Formula	Symmetry	Case	Method	Remark	Result	observed
Pb2SeTe	C2/m	neutral vacant Se site (site 1 of 2), 36-atom supercell	r2SCAN meta-GGA	-	mean outward shift of the defect site's first shell of neighbours -0.018 Å; largest shift of a host atom 0.306 Å	-
Ti3HfC2N2	P4/mmm	neutral vacant N site (next to 2 Hf and 4 Ti), 32-site supercell, all Δμ = 0 relative to the elemental phases	BLYP	doubtful: it includes the strain energy of another functional's geometry	formation energy 2.91 eV	-
Y2CaSe4	Imma	-	PET-OMAD-S (machine-learned potential)	-	volume 27.3 Å³/atom	-
trirutile-type Bi2MgO6	-	Ni-for-Bi substitution, sublattice concentration 1/8	HSE06 hybrid DFT	-	theoretical widest gap near the Fermi level 0.572 eV; theoretical gap between filled and empty levels 0.572 eV; net spin moment of the cell 1 μB; largest spin moment on one atom 0.214 μB	undoped Bi2MgO6 (P42/mnm): band gap 1.8 eV (powder, optical band gap)
alpha-GaAgO2	-	Te-for-Ga substitution, sublattice concentration 1/13	r²SCAN+rVV10	-	substitution energy 5.63 eV	-
Ti2NbZr3Ge4	Amm2	-	r2SCAN meta-GGA	-	theoretical band gap 0.00 eV	-
Cu3Ag	P4/nmm	(1 0 0)-oriented surface, film thickness 8.2 Å	DFT-LDA	doubtful: it includes the strain energy of another functional's geometry	surface energy 2.09 J/m2	-
ScAlO3	P21/m	-	r2SCAN meta-GGA	-	formation energy -3.56 eV/atom	-
HgCdTe2	Pm	In-for-Hg substitution (site 1 of 3), sublattice concentration 1/6	SevenNet-0+D3(BJ) (machine-learned potential)	-	substitution energy -0.40 eV	-
Al4RhEuSiGe	I4/mmm	-	DFT (PBEsol)	-	magnetic moment 0.85 μB/atom	-
Al3Zn4	P6_3/m	-	DFT (PBEsol)	-	density of states within about 0.4 eV of the Fermi level 0.338 states/eV per atom	-
W3Ta5	Im-3m	-	DFT (PBEsol)	-	bulk modulus 246 GPa	-
cubic MgO2	-	(1 1 0)-oriented surface, film thickness 5.1 Å	DFT (PBEsol)	-	ionization potential 4.71 eV	-
KCNS	-	(010) film, about 13 Å thick	DFT (PBEsol)	-	theoretical band gap 4.07 eV	-
InCa3N3	Cmcm	-	r2SCAN meta-GGA	-	volume 17.1 Å³/atom	-
Y3PtPd2In3	P-62m	(10-10) surface, 6.6 Å film	DFT (PBEsol)	-	work function 3.22 eV	-
SnAg5	C2/m	-	TPSS	-	volume 18.0 Å³/atom	-
SnNbTi2	Cmcm	(0 0 1)-oriented surface, film thickness 9.4 Å	r2SCAN meta-GGA	-	mean distance to the nearest neighbour 2.755 Å; distance between the film's outermost nuclei 7.646 Å; shortest distance between two atoms 2.705 Å	-
La4MgN	P-1	O-for-N substitution, sublattice concentration 1/6	HSE06 hybrid DFT	-	density of states within about 0.4 eV of the Fermi level 0.820 states/eV per atom	-
NiCdF4	Cmmm	-	PBEsol+U	-	magnetic moment 0.33 μB/atom	-
GaIrSr2O6	C2/m	-	r2SCAN meta-GGA	-	volume 12.0 Å³/atom	-
NiSb2	Pa-3	(0 0 1)-oriented surface, film thickness 12.4 Å	DFT-LDA	-	work function 4.23 eV	-
NpSi3	P4/mmm	Hf-for-Np substitution, sublattice concentration 1/8	optB88-vdW	doubtful	net spin moment of the cell 2.688 μB	-
Zn2TiHf7Ge2C4	P3m1	intermediate defect pair	r²SCAN+SOC	doubtful: it includes the strain energy of another functional's geometry	interaction energy of the pair (negative for attraction) 0.014 eV	-
Cu6AlTi	Pmm2	-	DFT (PBEsol)	-	density of states within about 0.4 eV of the Fermi level 0.453 states/eV per atom; energy of mixing from TiCu3 and AlCu3 in the Pmmn structure 27.53 meV/atom	-
Rb8K4As3P	Imm2	-	HSE06 hybrid DFT	-	energy of mixing from Rb2KAs and Rb2KP in the P63/mmc structure 0.667 meV/atom	-
ZnMgSr4Sb4	Cm	-	DFT (PBEsol)	-	volume 32.1 Å³/atom	-
Mn5Nb4Zr	P4/mmm	(1 1 0)-oriented surface, film thickness 6.5 Å	DFT (PBEsol)	-	magnetic moment 0.53 μB/atom	-
AlBN2	P3m1	neutral N on the Al site, 36-site supercell, all Δμ = 0 relative to the elemental phases	DFT-LDA	doubtful: it includes the strain energy of another functional's geometry	formation energy 6.15 eV	-
SnCl2	C2/m	-	r²SCAN+rVV10	-	mean spacing of the layers 5.091 Å	-
PtSr2H6	Cmce	(1 1 0)-oriented surface, film thickness 7.7 Å	vdW-DF-cx	-	ionization potential 3.86 eV	-
BeAg2SnS4	I-42m	-	PET-OMat-S (machine-learned potential)	-	lowest optical phonon at the zone centre (negative if imaginary) 54.76 cm⁻¹	-